DFT results

1. Fe11CoB4 in Pm: r²SCAN mean distance from Fe to its 2 nearest neighbours 2.112 Å, mean distance from Co to its 2 nearest neighbours 2.117 Å
2. monoclinic TaNbNi$_2$Al$_4$ in Cm, #8, (010) face, 7.5 Å film: r²SCAN+rVV10 surface energy 2.16 J/m²
3. monoclinic scandium tantalate (ScTaO$_4$) in P2/m, #10: HISS+SOC calculated smallest direct gap 5.834 eV, median energy of the optical transitions 10.56 eV
4. tetragonal NiBi$_2$O$_6$ in P4$_2$/mnm, #136: r²SCAN density of states within about 0.4 eV of the Fermi level 0.330 states/eV per atom, spin polarisation near the Fermi level -9.68 %, largest spin moment on one atom 1.623 μB
5. tetragonal AgHg$_2$BSe$_4$ in I$\bar{4}$, #82, substitutional Ga impurity at the Hg site ($\mathrm{Ga_{Hg}}$) (site 1 of 2), 1 in 8: MACE-MPA-0 (machine-learned potential) substitution energy -0.70 eV
6. orthorhombic Mn$_3$FePt$_2$Ni$_6$ in Pmm2, #25, neutral Ni monovacancy ($\mathrm{V_{Ni}}$) (site 3 of 3), 24-atom cell, from the pure elements: GGA-PBEsol formation energy 2.01 eV
7. Hf3IrAu2Al3 in P-62m: GGA-PBEsol elastic constant C33 237.5 GPa, elastic constant C44 102.8 GPa, Poisson's ratio (Hill average) 0.300, longitudinal speed of sound in a polycrystal 4.544 km/s, transverse speed of sound in a polycrystal 2.430 km/s, elastic Debye temperature 311.1 K
8. monoclinic In$_2$Al$_9$GeAs$_2$Sb$_{10}$ in Pm, #6, close pair: r²SCAN (remark: doubtful: the cell, or its vacuum, may be too small for this result) interaction energy of the pair (negative for attraction) -0.063 eV
9. InGaAl2N4 in P-42c: HSE calculated widest gap near the Fermi level 3.337 eV, calculated gap between filled and empty levels 3.337 eV
10. TiNbCo6 in Fm-3m, Hf substituting for Ti, 1 in 4: AM05 (remark: doubtful: it includes the strain energy of another functional's geometry) substitution energy 0.10 eV
11. trigonal Mo$_2$Ru$_3$Co$_2$ in P3m1, #156, substitutional Ti impurity at the Mo site ($\mathrm{Ti_{Mo}}$) (site 1 of 4), 25% Ti: GGA-PBEsol density of states within about 0.4 eV of the Fermi level 1.055 states/eV per atom, spin polarisation near the Fermi level -8.93 %, largest spin moment on one atom 1.546 μB
12. U2Ir2Sn in P4/mbm, (100) surface, 11.4 Å film: GGA-PBEsol net magnetic moment 0.58 μB per atom
13. trigonal CsK$_2$ScP$_2$O$_8$ in P$\bar{3}$m1, #164, neutral Cs antisite on the K site ($\mathrm{Cs_{K}}$), 28-atom cell: r²SCAN mean outward shift of the defect site's first shell of neighbours 0.054 Å, largest shift of a host atom 0.158 Å
14. hexagonal Y$_2$Fe$_3$Si in P6$_3$/mmc, #194, (10$\bar{1}$0) face, 13.2 Å film: HSE (remark: doubtful: it includes the strain energy of another functional's geometry) surface energy 0.98 J/m²
15. orthorhombic perovskite scandium aluminate, substitutional Ta impurity at the Al site ($\mathrm{Ta_{Al}}$), 1 in 8: MACE-MPA-0 (machine-learned potential) substitution energy 1.57 eV
16. open-framework silicon (Si24) in Cmcm, #63: GGA-PBEsol lattice constant a 3.824 Å, lattice constant b 10.70 Å, lattice constant c 12.66 Å [expt.: a = 3.815, b = 10.684, c = 12.628 Å (single crystal, 100 K, single-crystal X-ray diffraction, on the paper's own axes)]
17. hexagonal Ti$_6$FeIn$_2$ in P$\bar{6}$2m, #189: GGA-PBEsol density of states within about 0.4 eV of the Fermi level 1.204 states/eV per atom
18. Nb2W4Mo3 in P-3m1, neutral W-on-Mo antisite (next to 8 W), 36-atom cell, from the pure elements: PET-MAD-S 1.6 (machine-learned potential) formation energy -0.15 eV
19. CrIr5 in Amm2, neutral Cr vacancy, 36-atom cell: r²SCAN mean outward shift of the defect site's first shell of neighbours 0.002 Å, largest shift of a host atom 0.038 Å
20. trigonal Nb$_{10}$Ge$_7$ in P$\bar{3}$1m, #162, (10$\bar{1}$1) face, 8.4 Å film: HSE density of states within about 0.2 eV of the Fermi level 0.337 states/eV per atom
21. tetragonal Sc$_3$Ru$_2$Au in P4/mmm, #123, neutral C at an interstitial site ($\mathrm{C_{i}}$), 24-atom cell: r²SCAN largest shift of a host atom 0.191 Å
22. tetragonal Co$_2$Cu$_2$Al in I4/mmm, #139, (001) face, 7.1 Å film: DFT-LDA work function 4.88 eV
23. monoclinic ScGaSi$_2$O$_7$ in C2, #5: r²SCAN hole mass (harmonic mean over directions) 2.163 m_e, shear modulus (Hill average) 79.06 GPa, Young's modulus (Hill average) 206.8 GPa, Poisson's ratio (Hill average) 0.308, longitudinal speed of sound in a polycrystal 8.518 km/s, transverse speed of sound in a polycrystal 4.488 km/s
24. Sc4IrBi2 in C2/c, No. 15, Cu replacing Ir (CuIr), 1 in every 4 substituted: HSE (remark: doubtful: the cell isn't fully relaxed) substitution energy 2.04 eV